Cs2PtF4Cl2 (space group I4/mmm), point defect Ba_Cs, site fraction 1/8 | MACE-MPA-0+D3(BJ) (machine-learned potential) | ΔE_sub: -3.24 eV
6R-TaS2 (space group R3m), Mn substituting for Ta (site 1 of 2), 1 in 8 | HSE06 | D(E) averaged from about 0.4 eV below to about 0.4 eV above E_F: 0.296 states/eV per atom | maximum spin magnetic moment on a single atom: 4.112 μB
lanthanum pyrosilicate (space group C2/m), (110) face, 17.0 Å thin film | r²SCAN+D4 | conduction band minimum below the vacuum level: 1.02 eV
KBaBi (space group P6_3/mmc), (10-10) face, 10.5 Å thin film | r2SCAN | workfunction: 3.30 eV
In3Ga2PAs4 (space group Cm), (010) face, 6.2 Å thin film | r²SCAN+rVV10 (remark: doubtful: it includes the strain energy of another functional's geometry) | surface energy γ: 0.79 J m-2
Ag4Te11SI4 (space group P1), distant pair | HSE06 | lattice parameter along the a axis: 10.38 Å | b-axis lattice constant: 10.14 Å | c-axis length: 16.22 Å | closest separation of the S atom pair: 5.187 Å
Sc2SbTe (space group P4/mmm), (110) face, 5.8 Å thin film | r2SCAN | surface energy γ: 0.43 J m-2
Ga6Al2N3As5 (space group P1), point defect C_N (site 2 of 3), site fraction 1/6 | TM (remark: doubtful: it includes the strain energy of another functional's geometry) | ΔE_sub: 1.83 eV
BiSb3TeS5 (space group Pm) | PBEsol | electron band mass: 0.25 mₑ
CuO (space group Fm-3m) | vdW-DF3-opt2 | D(E) averaged from about 0.4 eV below to about 0.4 eV above E_F: 0.727 states/eV per atom | shear modulus (VRH average): 36.80 GPa | modulus of elasticity (Hill average): 104.0 GPa | C11: 231.0 GPa | C12: 181.0 GPa | C44: 47.65 GPa; vs experiment: CuO (C2/c): shear modulus = 47 GPa (polycrystal, measured elastic data extrapolated to full density), Young's modulus = 125 GPa (polycrystal, measured elastic data extrapolated to full density)
SrRu2O6 (space group P-31m), (11-20) face, 10.5 Å thin film | r2SCAN | conduction band minimum below the vacuum level: 5.14 eV
NaZnSO4F (space group C2/c), Se substituting for O (site 2 of 2), 1 in 16 | DD-RSH-CAM | calculated widest DOS gap near the Fermi level E_F: 6.984 eV | calculated energy separation between the highest filled and lowest empty states: 6.984 eV
MgZr6Sn (space group P-6m2) | r2SCAN | V/N: 22.4 Å^3/atom
B1 zirconium(IV) carbide, point defect Cd_Zr, site fraction 1/16 | HSE06 (remark: doubtful: it includes the strain energy of another functional's geometry) | ΔE_sub: 7.30 eV
Ba2Pt2InPbGe4 (space group P4mm) | HSEsol | V/N: 23.1 Å^3/atom
Mn3N2, (101) film, about 11 Å thick, with Cd for the outermost Mn | PBEsol (remark: doubtful) | workfunction: 3.94 eV